Computed values

Formula & Symmetry & System & measured & Theory & Remark & Result \\
\hline
platinum silicide (PtSi) & Pmmn, No. 59 & 8 GPa & PtSi (Pnma) at ambient pressure: volume = 14.79 Å³/atom (diffraction) & PET-OMAD-S (machine-learned potential) & - & average volume per atom 13.9 Å³/atom \\
VTa$_{2}$NbO$_{8}$ & Imm2, No. 44 & - & - & DFT-PBEsol & - & DOS near E$_{F}$ (about ±0.4 eV) 0.399 states/eV per atom; spin polarization near E$_{F}$ 27.36 %; largest local magnetic moment (spin contribution) 1.565 Bohr magnetons \\
La$_{4}$O$_{4}$SSe & P2/m, No. 10 & +3.6% equibiaxial strain in (001) & - & RPBE & - & average volume per atom 21.9 Å³/atom \\
In$_{3}$NAsSb & P3m1, No. 156 & - & - & PET-MAD-S 1.6 (machine-learned potential) & - & B$_{0}$ 60 GPa \\
dicesium trisulfide (Cs$_{2}$S$_{3}$) & Cmc2$_{1}$, No. 36 & - & volume = 34.21 Å³/atom (diffraction) & DFT-PBE & - & average volume per atom 36.8 Å³/atom \\
CaHgPbSe$_{3}$ & P$\bar{6}$, No. 174 & - & - & DFT-PBE & without LO-TO splitting & highest phonon wavenumber at q = 0 (without LO–TO splitting) 208 cm^-1 \\
TaNbN2 & P321 & +0.75% uniaxial strain along [1-100] & - & DFT-PBEsol & - & DOS near E$_{F}$ (about ±0.4 eV) 0.123 states/eV per atom; E(ε) − E(0) 0.795 meV per atom; uniaxial normal stress (compression negative) 3.181 GPa \\
Cu$_{7}$Ni & Fm$\bar{3}$m, No. 225 & -1.6% equibiaxial strain in (001) & - & GFN1-xTB (tight binding) & - & average volume per atom 13.5 Å³/atom \\